hexagonal La2O3 (P-3m1) by GGA-PBEsol -> volume per atom 15.9 Å^3/atom; vs observed: La2O3 (Ia-3): volume = 18.62 Å³/atom (diffraction)
MoWReS6 (Cm) by PBE+D3(BJ) -> density 7.120 g/cm³, average nearest-neighbor distance ⟨dNN⟩ 2.397 Å, unit-cell parameter a 16.26 Å, unit cell dimension b 3.143 Å, lattice parameter c 6.272 Å, β (conventional cell) 106.6 °
monoclinic Ti₆CP₅ (P2/m, no. 10), O substitutional on P (O_P) (site 2 of 3), 20% O doping by LDA -> density of states within about 0.4 eV of the Fermi energy 0.577 states/eV per atom
cubic Zn-Ti-Ir compound ZnTiIr₂ (Fm3̄m, no. 225), W substitutional on Ti (W_Ti), 12.5% W doping by GGA-PBE -> unit-cell parameter a 6.140 Å, average distance from the dopant site to its 8 nearest neighbors 2.648 Å, relative change in volume per atom 0.674 %
hexagonal Hf-Fe-Pb compound HfFePb (P6̄2m, no. 189) by GGA-PBEsol -> formation energy 0.14 eV atom⁻¹
cubic Ni-Al compound NiAl (001) (P2₁3, no. 198), 6.9 Å thick film by GGA-PBE -> density of states within about 0.2 eV of the Fermi energy 0.500 states/eV per atom
GaAlO3 (R3m), (11-20) surface, 10.8 Å film by MACE-MPA-0 (machine-learned potential) -> surface energy 1.24 J/m2
orthorhombic zirconium tin sulfide ZrSnS₄ (110) (Imma, no. 74), 7.6 Å thick film by HSE06@PBE -> calculated bandgap 1.90 eV
orthorhombic TiTaVMoSi₈ (Pmm2, no. 25) by WC (remark: doubtful: it includes the strain energy of another functional's geometry) -> energy relative to the composition-weighted average of TiTa₂MoSi₈ and TiV₂MoSi₈ in their Pmm2 forms 2.100 meV/atom
orthorhombic cadmium tin oxide CdSn₅O₆ (Pmm2, no. 25), neutral missing Sn atom (v_Sn) (site 3 of 3), 24-site supercell by r2SCAN+rVV10 -> density of states within about 0.4 eV of the Fermi energy 0.145 states/eV per atom
hexagonal GdH₃O₃ by HSE06 -> calculated maximum gap around the Fermi energy 5.353 eV, calculated occupied-unoccupied gap 5.353 eV, largest atomic spin magnetic moment 6.852 μB
chalcopyrite LiGaTe₂ by GGA-PBEsol -> volume per atom 29.4 Å^3/atom